| formula | space group | system | theory | volume [Å³ per atom] | observed |
|---|---|---|---|---|---|
| diindium trisulfide (In2S3) | R-3c, #167 | uniaxial strain ∥ [0001]: +1.5% | PET-OMat-S (machine-learned potential) | 23 | unstrained In2S3 (R-3c): volume 21.83 Å³/atom (diffraction) |
| MgLiSeH | R-3m, #166 | - | PBEsol+D3(BJ) | 17 | - |
| SrHOCl | P3m1, #156 | - | SevenNet-l3i5 (machine-learned potential) | 19 | - |
| In3As2Sb | Immm, #71 | biaxial ε_∥ = +1%, (001) plane | LDA | 24 | - |
| Ti4CoPt | P4/mmm | - | SOGGA | 15 | - |
| C4H12F4O2Se2Sn2 | P-1 | -2.4% uniaxial strain along [100] | HSE06+D3 | 12 | - |
| brownmillerite C2A | - | under 4 GPa | rigid-ion Morse (force field) | 11 | - |
| RuFeK2O6 | R3m, #160 | uniaxial strain ∥ [0001]: -1.5% | SevenNet-l3i5 (machine-learned potential) | 14 | - |
| A15 V3Ge | Pm-3n | -1.5% uniaxial strain along [110] | PET-MAD-S 1.6 (machine-learned potential) | 13 | unstrained V3Ge (Pm-3n): volume 13.69 Å³/atom (diffraction) |
| Cu5MgS5Se | P3m1, #156 | - | r2SCAN | 18 | - |
| BeCd2Mg3Se6 | P3m1, #156 | - | PET-OMat-S (machine-learned potential) | 26 | - |
| In6BaSi2 | P4/mmm, #123 | - | HSE03+SOC | 26 | - |